Compound, Space group, Case, Functional, Result, experiment
Na₂PdC₂, P-3m1, compare: mixture, BEEF-vdW against the same mixture, formation energy from competing phases (BEEF-vdW) 33 meV atom⁻¹, -
Cs4BiH, Cmc21, -, r²SCAN+rVV10, density 4.52 g/cc; formation energy with respect to competing phases 15 meV atom⁻¹; E_coh per atom 1.78 eV per atom, -
FeVN₂, P6₃/mmc, -, DFT (r2SCAN), magnetic moment 0.69 μ_B/atom, -
Cs2FeO(PO4), Pmn21, -, r²SCAN+U, volume 20.7 Å3/atom, -
ZrRu2B, Fm-3m, -, DFT (r2SCAN), magnetic moment 0.00 μ_B/atom, -
LaGdCoAlO6, Pc, -, r²SCAN+U, maximum local magnetic moment 6.87 μ_B; Js 0.00 T; ferromagnetic stabilization energy relative to the lowest competing magnetic order -1 meV per magnetic atom, -
α-quartz GeO2, P3121, -, DFT (r2SCAN), density 4.26 g/cc; formation energy with respect to competing phases 58 meV atom⁻¹; E_coh per atom 4.95 eV per atom, "density = 4.25 g/cm³ (hexagonal, 298 K), cohesive energy = 4.9094 eV per atom (hexagonal, 0 K)"
Ba₄Pt₂Sn, I-42d, -, DFT (r2SCAN), enthalpy of formation -0.74 eV per atom, -
vanadium(V) oxide, C2/m, -, DFT (r2SCAN), density 3.23 g/cc; formation energy with respect to competing phases 60 meV atom⁻¹; E_coh per atom 5.78 eV per atom, "V2O5 (Pmmn): density = 3.357 g/cm³; V2O5 (orthorhombic, Pmmn): cohesive energy = 3802 kJ/mol (atomization energy at 0 K)"
Cr(OH)2, C2/m, -, DFT (r2SCAN), enthalpy of formation -1.31 eV per atom, -
RbGeCl3, R3c, -, DFT (r2SCAN), volume 31.2 Å3/atom, RbGeCl3 (P21/m): volume = 30.86 Å³/atom (diffraction)
RhSb, Pnma, -, DFT (r2SCAN), shear modulus of elasticity 64 GPa; E-modulus 167 GPa, -